PET-MAD-S 1.6+D3(BJ) (machine-learned potential) predicts that the orthorhombic MgSiN2(010) surface (space group Pna21, No. 33) (13.0 Å film) has a surface energy per unit area of 2.4 J/m^2.

DFT-PBE predicts that ordered CdSe0.8Te0.1S0.1 (space group C222, No. 21) has an enthalpy of formation of -0.6 eV atom⁻¹.

DFT-PBE predicts that the (10-10) surface of HfZrC2 (space group R-3m) (4.7 Å film) has a near-Fermi-level density of states (DOS, window half-width ≈ 0.2 eV) of 0.841 states/eV per atom.

PBEsol+D3 predicts that a neutral vacant P site (Va_P) in CsSbP2O8 (space group P-3, No. 147) (36-atom cell) has a net spin magnetisation per cell of 1 Bohr magnetons and a max. atomic spin moment m_s of 0.582 Bohr magnetons.

PBE+D3(BJ) predicts that a sheet of SnSSe (space group P2/m, No. 10) (1 layer) has an ionization potential (IP) of 6.1 eV.

DFT-PBEsol gives a neutral vacant P site (Va_P) (site 2 of 2) in ordered InP0.4As0.2Sb0.4 (space group Cm, No. 8) (30-atom cell) a computed gap between the highest occupied and lowest unoccupied levels of 0.000 eV.

PET-MAD-S 1.6 (machine-learned potential) predicts that NaLiVBiO6 (space group R3, No. 146) has a B_0 of 53 GPa.

DFT-PBE predicts that the (110) surface of Mn2ZnAl (space group P4/mmm) (7.7 Å film) has a work function φ of 4.1 eV.

DFT (r2SCAN) predicts that a neutral P vacancy (next to 1 Ga and 3 In) in InGa2P3 (space group P63mc) (36-atom cell) has a mean outward displacement of first-shell atoms from the defect site of -0.266 Å and a maximum displacement of a host atom from its unrelaxed position of 0.336 Å.

DFT-PBEsol predicts that the (10-10) surface of K2RhF6 (potassium rhodium fluoride) (space group P-3m1, No. 164) (4.9 Å film) has a mean nearest-neighbor separation of 2.090 Å, a geometric slab thickness excluding atomic radii of 3.099 Å and a shortest interatomic distance of 1.901 Å.

DFT (LDA) predicts that ordered Mg0.75Zn0.25Se0.75Te0.25 (space group P1, No. 1) has a density ρ of 4.011 g/cm3, a mean nearest-neighbor separation of 2.503 Å, an a of 7.993 Å, a cell parameter along the b axis of 8.017 Å, a unit-cell edge length c of 8.392 Å and a mean nearest-neighbour (NN) distance of zinc for a coordination number of 4 of 2.499 Å.

DFT-PBE gives the (001) surface of ScGaO3 (scandium gallium oxide) (space group C2/m, No. 12) (11.7 Å film) a surface energy per unit area of 1.4 J/m^2.

DFT (LDA) gives YAl4N5 (yttrium aluminum nitride) (space group I4/m, No. 87) an effective mass of electrons of 0.38 m₀.

rev-vdW-DF2 predicts that a sheet of antimonselite (Sb2Se3) (1 layer) has an ionization potential (IP) of 5.4 eV. Experiment gives Sb2Se3 (orthorhombic, Pbnm setting, Pnma) an ionisation energy of 5.13 eV ((100) face, XPS valence band edge and secondary electron cut-off).

SevenNet-0 (machine-learned potential) predicts that the (001) surface of TiV3O8 (titanium vanadium oxide) (space group Immm, No. 71) (9.8 Å film) has a surface energy per unit area of 0.5 J/m^2.

DFT (r2SCAN) gives Li3PSe4 (space group I-42m, No. 121) an ω_max(Γ) of the simulation cell of 433.4 cm⁻¹.